Lattice constant c: theory against experiment

CaZnF4 (I41/a): calculated: PBE 11.22 Å; r2SCAN 10.99 Å | lab: 11.012 Å (diffraction)
PaCl4 (I41/amd): calculated: PBEsol 7.477 Å | lab: 7.481 Å (diffraction); 7.479 Å; 7.482 Å (ThCl4 type, body-centred tetragonal, X-ray diffraction)
ZrCuGeAs (P4/nmm): calculated: r2SCAN 9.665 Å | lab: 9.564 Å (single crystal, single-crystal X-ray diffraction)
LaFe12B6 (R-3m): calculated: PBE 7.474 Å | lab: 7.607 Å (SrNi12B6 type, 298 K); 7.612 Å (SrNi12B6 type, 298 K); 7.604 Å (SrNi12B6 type, 298 K)
MnRuAs (P-62m): calculated: PBE 3.614 Å; PBEsol 3.57 Å | lab: 3.619 Å; 3.614 Å (diffraction)
TiPdGe (P-62m): calculated: PBEsol 3.687 Å; r2SCAN 3.716 Å; PBE 3.726 Å | lab: 3.7 Å (293 K, diffraction)
SmAlGe (I41md): calculated: PBE 14.9 Å; LDA 14.61 Å | lab: 14.573 Å (LaPtSi-type tetragonal, 300 K, powder XRD)
BaMgBiF (P4/nmm): calculated: r2SCAN 9.882 Å; HSE06 9.971 Å | lab: 9.86 Å (LaOAgS-type (1111) tetragonal, 293 K, powder XRD)